{"compound": "HfZrSn2O8", "space_group": "#82", "method": "revPBE", "remark": "doubtful: it includes the strain energy of another functional's geometry", "E_mix (ref. Hf3ZrO8 and ZrSn3O8, both I-42m) [meV atom⁻¹]": -12.00}
{"compound": "Al6InGeP6As2", "space_group": "#1", "system": "close pair", "method": "optB88-vdW", "theoretical maximum gap around the Fermi energy [eV]": 0.983, "theoretical HOMO-LUMO gap [eV]": 0.000}
{"compound": "Au2CuSn(110) slab", "space_group": "#99", "system": "5.0 Å film", "method": "DFT-r2SCAN", "remark": "doubtful: it includes the strain energy of another functional's geometry", "specific surface energy [J/m^2]": 0.57}
{"compound": "NbSiC2", "space_group": "#156", "system": "N_{C} defect (site 1 of 6), 16.7% N", "method": "DFT-r2SCAN", "density of states within about 0.4 eV of the Fermi energy [states/eV per atom]": 0.385}
{"compound": "Co2Al", "space_group": "#164", "method": "DFT-PBEsol", "a-axis length [Å]": 3.963, "unit-cell parameter c [Å]": 4.878, "density [g/cm^3]": 7.249, "average nearest-neighbor distance ⟨dNN⟩ [Å]": 2.412, "shortest interatomic distance [Å]": 2.402}
{"compound": "InGa4AlN6", "space_group": "Cm", "system": "(010) surface, 4.9 Å film", "method": "DFT (LDA)", "electron affinity [eV]": 4.65}
{"compound": "CuCrS2", "space_group": "#160", "system": "under +3% of biaxial strain in the (0001) plane", "method": "DFT-PBEsol", "largest local magnetic moment (spin contribution) [μ_B]": 2.859, "expt.": "unstrained CuCrS2 (R3m): ordered moment = 2.37 μB (for Cr, by neutron diffraction)"}
{"compound": "PdAg2(100) slab", "space_group": "#12", "system": "6.9 Å film", "method": "DFT-PBE", "density of states within about 0.2 eV of the Fermi energy [states/eV per atom]": 0.373}
{"compound": "MoS2", "system": "isolated sheet", "method": "WC", "electron affinity [eV]": 4.25}
{"compound": "MnS", "space_group": "#166", "system": "Bi_{Mn} defect, 1 in 14", "method": "DFT-PBE", "total spin moment ms of the cell [μ_B]": 4, "largest local magnetic moment (spin contribution) [μ_B]": 4.057}
{"compound": "Y4ZnP4O", "space_group": "#215", "system": "F_{O} defect, 1 in 4", "method": "SevenNet-0+D3(BJ) (machine-learned potential)", "substitution energy [eV]": -0.09}
{"compound": "Mg2SSe", "space_group": "Cm", "system": "neutral Se-on-S antisite (site 1 of 3), 36-atom cell, from the pure elements", "method": "DFT-PBEsol", "energy of formation [eV]": 0.41}